DFT results

* Rh2NiPtPb8 in P422, #89: PBE density of states within about 0.4 eV of the Fermi level 0.628 states/eV per atom, shear modulus (Hill average) 25.01 GPa, Young's modulus (Hill average) 67.53 GPa, highest zone-centre vibration of the computed cell 140.0 cm⁻¹, energy of mixing from RhPtPb4 and RhNiPb4 in the I422 structure 0.867 meV/atom, Poisson's ratio (Hill average) 0.350
* zirconium titanate in I-4m2, #119: GLLB-SC computed smallest direct gap 4.547 eV; vs observed: ZrTiO4 (alloy, Pbcn): band gap = 3.65 eV (diffuse reflectance at room temperature)
* phenacite-type trigermanium tetranitride, Ge-site Bi, site fraction 1/12: PBE (remark: doubtful) net spin moment of the cell 0.333 μB, largest spin moment on one atom 0.061 μB
* CdSnTe2(11-20) in R-3m, #166, film thickness 4.4 Å: optB86b-vdW ionization energy 5.1 eV
* InAlO3 in R3m, #160, neutral vacant In site, 35-atom host supercell: PBE net spin moment of the cell 3 μB, largest spin moment on one atom 0.334 μB
* Zr6CN3 in R3: PBE density of states within about 0.4 eV of the Fermi level 0.544 states/eV per atom
* TiNbO4(100) in Cmmm, #65, film thickness 9.9 Å: r2SCAN surface energy 1.0 J/m²
* Ge3SiO8 in C2/m, #12, Ge-site Bi (site 2 of 2), with 16.7% bismuth: r2SCAN (remark: doubtful) net spin moment of the cell 0.500 μB, largest spin moment on one atom 0.105 μB
* orthorhombic dinickel germanide, Ge-site Si, with 12.5% silicon: PBE lattice constant a 5.135 Å, lattice constant b 3.830 Å, lattice constant c 7.249 Å, mean distance from the doped site to its 10 nearest neighbours 2.448 Å, change in volume per atom -1.034 %
* low cristobalite (silicon(IV) oxide), (100) surface, film thickness 10.1 Å: HSE06 computed band gap 4.0 eV; vs observed: bulk SiO2 (α-quartz, P3121): band gap = 8.9 eV
* zinc-blende CdTe in F-43m: PBEsol computed band gap 0.7 eV; vs observed: band gap = 1.5 eV (sphalerite, at Γ)
* Pt3Al(101) in I4/mcm, #140, film thickness 6.7 Å: PET-MAD-S 1.6 (machine-learned potential) surface energy 1.8 J/m²
* diamond cubic elemental silicon: r2SCAN computed band gap 0.8 eV; vs observed: band gap = 1.17 eV (0 K)
* rock-salt HfN in Fm-3m, (001) surface, 4.5 Å film: r2SCAN surface energy 1.7 J/m²
* CaF2-type cobalt disilicide: vdW-DF-cx (remark: doubtful: it includes the strain energy of another functional's geometry) formation energy -0.5 eV per atom; vs observed: formation enthalpy = -103 kJ/mol
* CdSn2Te3 in P-3m1, (10-10) surface, 3.9 Å film: WC ionization energy 4.5 eV
* Ge3C in P3m1, (11-20) surface, 9.1 Å film: PBE computed band gap 0.0 eV
* SnSi3 in C2/m: PET-MAD-S 1.6 (machine-learned potential) elastic Debye temperature 399.8 K
* MoS3 in Imma, neutral Mo-on-S antisite (3-fold site), 32-atom cell: PBEsol mean outward shift of the defect site's first shell of neighbours -0.026 Å, largest shift of a host atom 0.657 Å
* hafnium zirconate in P-4m2, #115, neutral vacant Hf site, 24-atom supercell, referenced to the pure elements: MACE-MPA-0+D3(BJ) (machine-learned potential) formation energy 16.5 eV
* ferroelectric orthorhombic zirconium(IV) oxide(100), film thickness 7.9 Å: PBE (remark: doubtful: a label or description may not fit the structure that was computed) ionization energy 7.0 eV
* InGa2PAs2(100) in I-4m2, #119, film thickness 4.0 Å: PBEsol mean distance to the nearest neighbour 2.388 Å, distance between the film's outermost nuclei 3.862 Å, shortest distance between two atoms 2.278 Å
* GeSiO4(010) in Cmmm, #65, film thickness 9.2 Å: PBE+D3(BJ) ionization energy 7.5 eV
* Lu2TaNbO8 in P2: LAK electron effective mass 4.03 electron masses
* Mg2SnSiN4 in I-4, #82, neutral vacant Sn site, 32-atom supercell, referenced to the pure elements: PET-OMat-S+D3(BJ) (machine-learned potential) formation energy 7.8 eV
* trirutile magnesium ditantalate(100), film thickness 4.7 Å: PBEsol ionization energy 8.1 eV
* Mo2S3Se in P3m1, neutral F interstitial, 24-atom cell: PBE+D3(BJ) largest shift of a host atom 0.199 Å
* W2GeSi3 in Amm2: PET-OMAD-S (machine-learned potential) volume 14 Å³ per atom
* YIn2N3 in Immm, (010) surface, 4.8 Å film: PBE0@PBE electron affinity 2.9 eV
* Li6SbAs in R-3m, #166: HSE06 computed widest gap near the Fermi level 1.408 eV, computed gap between filled and empty levels 1.408 eV
* In3P2As(11-20) in P3m1, #156, film thickness 6.3 Å: LDA electron affinity 4.8 eV
* rock-salt ZrN in Fm-3m, P substituting for N, 1 in 16: PBEsol lattice constant a 4.601 Å, mean distance from the doped site to its 6 nearest neighbours 2.432 Å, change in volume per atom 3.269 %